MACE-MPA-0 (machine-learned potential) predicts that MgCd₅HfO₈ (Immm) has a bulk modulus B of 108 GPa.

DFT-PBEsol gives HfNbV₂N₄ (P3m1) a bulk modulus B of 317 GPa.

DFT-PBEsol gives CrFe₂ZnN (P4/mmm) a bulk modulus B of 206 GPa.

DFT-PBEsol gives ordered K₀.₅Na₁.₅PtH₂ (P4̄m2) a bulk modulus B of 21 GPa.

SevenNet-l3i5 (machine-learned potential) predicts that ordered Hf₂Ni₂Al₀.₅Ga₀.₅Sb (I4̄) has a bulk modulus B of 137 GPa.

PET-OMAD-S (machine-learned potential) gives W₂VB₄ (Immm) a bulk modulus B of 296 GPa.

DFT-r2SCAN predicts that SrH₂ (Fm3̄m) has a bulk modulus B of 37 GPa. As measured, SrH2 (P63/mmc) has a bulk modulus of 42.4 GPa (extrapolated to zero pressure from above about 7 GPa, at room temperature, by x-ray diffraction under compression, on a powder).

DFT-PBEsol predicts that BaRhIrAl₂ (I4̄m2) has a bulk modulus B of 75 GPa.

DFT-PBEsol predicts that Ba₄Ca₄GaSn₃ (P1) has a bulk modulus B of 21 GPa.

DFT-PBEsol gives LiK2BiBr6 (R3) a bulk modulus B of 17 GPa.

MACE-MPA-0+D3(BJ) (machine-learned potential) predicts that RbKCaSnO₄ (P2/m) has a bulk modulus B of 78 GPa.

rVV10 gives PdPtTe₂O₆ (P1̄) a bulk modulus B of 44 GPa.

DFT-HSE06 predicts that MnFe3 (Pm-3m) has a bulk modulus B of 124 GPa.

DFT-PBEsol gives SrSiNb₂O₈ (C2/m) a bulk modulus B of 54 GPa.

DFT-HSE06 predicts that Ti6ZnAl (Pm-3) has a bulk modulus B of 116 GPa.

PET-OMat-S (machine-learned potential) predicts that SrCaNI (P6̄m2) has a bulk modulus B of 45 GPa.

BEEF-vdW gives MgNi₃Sc₄ (Im3̄m) a bulk modulus B of 84 GPa.

PET-OMat-S (machine-learned potential) gives ZnTi₂Mo (P4/mmm) a bulk modulus B of 122 GPa.

DFT-PBEsol gives TiMo₅Ge₂ (P4̄m2) a bulk modulus B of 238 GPa.

PET-OMat-S (machine-learned potential) gives NbB₄ (Immm) a bulk modulus B of 229 GPa.

DFT-r2SCAN predicts that Cs₂SeSO₅ (P1) has a bulk modulus B of 15 GPa.

rVV10 gives HfZr₂SSe₅ (Cm) a bulk modulus B of 36 GPa.

DFT-PBEsol gives Au₂HgSiS₃Se (Cm) (remark: doubtful: it relaxed to a cell whose proportions differ from the given one's by over 8%) a bulk modulus B of 33 GPa.

DFT-PBEsol predicts that MoNb3C2N2 (P3m1) has a bulk modulus B of 328 GPa.

DFT-PBEsol gives TaNi₆Zn (P6̄m2) a bulk modulus B of 222 GPa.

SevenNet-l3i5 (machine-learned potential) predicts that TaRuCoZn (F4̄3m) has a bulk modulus B of 240 GPa.

DFT-HSE06 gives TiPt₄ (I4/m) a bulk modulus B of 256 GPa.

DFT-PBEsol predicts that Ti₂Pt (I4/mmm) has a bulk modulus B of 177 GPa.

DFT-PBEsol predicts that IrPdSi₂ (Pmc2₁) has a bulk modulus B of 199 GPa.

DFT-r2SCAN gives MgNb₂S₆ (C2/m) a bulk modulus B of 27 GPa.

DFT-PBEsol predicts that RhAgCu4 (F-43m) has a bulk modulus B of 172 GPa.

DFT-PBEsol predicts that ordered PdAl₀.₂₅Ga₀.₇₅ (Im3̄m) has a bulk modulus B of 161 GPa.